Computed values

Formula	Symmetry	measured	Functional	Heat of formation [eV atom⁻¹]
SrSi2	P6/mmm	SrSi2 (I41/amd): formation enthalpy -120.9 kJ/mol (298 K, Knudsen effusion mass spectrometry and weight loss)	DFT (r2SCAN)	-0.4
Y6MnBi2	P-62m	-	r2SCAN+rVV10	-0.6
TlYP2Se6	P21	-	DFT (r2SCAN)	-0.8
ordered MgSiAs1.5P0.5	C2	-	r2SCAN+rVV10	-0.4
hexagonal LiIO3	-	formation enthalpy -120.31 kcal/mol (298 K)	r2SCAN+U	-1.1
Bi2O3	P-421c	Bi2O3 (P21/c): formation enthalpy -577.4 kJ/mol (298 K)	r2SCANh	-1.2
SrCoRuO5	P21/c	-	DFT (r2SCAN)	-1.7
Nb2Te	P4/nmm	-	rev-vdW-DF2	-0.3
KCr(SO4)2	C2/m	KCr(SO4)2 (trigonal): formation enthalpy -2352 kJ/mol	r2SCAN+U	-1.9
Hf2Pd2In	P4/mbm	-	DFT (PBEsol)	-0.7
TaMn3Ni12	P4/mmm	-	DFT (r2SCAN)	-0.2
NaCl-type BaPo	-	-	r2SCAN+rVV10	-1.9
Sn6SiO8	P63mc	-	DFT (r2SCAN)	-1.7
Cr3Rh7	C2/m	-	DFT (r2SCAN)	-0.1
NbW2C2	R-3m	-	DFT (r2SCAN)	-0.2
ThTc2Al10	Cmcm	-	DFT (r2SCAN)	-0.5
Os2NbGa	Fm-3m	-	DFT (r2SCAN)	-0.3
NiPd6Ga2	Fmmm	-	DFT (r2SCAN)	-0.4
YAuSi	P-62m	-	DFT (r2SCAN)	-0.8
Ca4Ta2O9	P-3c1	-	r2SCANh	-3.3
Ti2VMo2	I4/mmm	-	DFT (r2SCAN)	0.0
ScPt2Al	Fm-3m	-	DFT (r2SCAN)	-1.2
CuPt-ordered GaAs0.5P0.5	-	-	DFT (r2SCAN)	-0.5
Ti3PtN	Cmcm	-	DFT (r2SCAN)	-1.3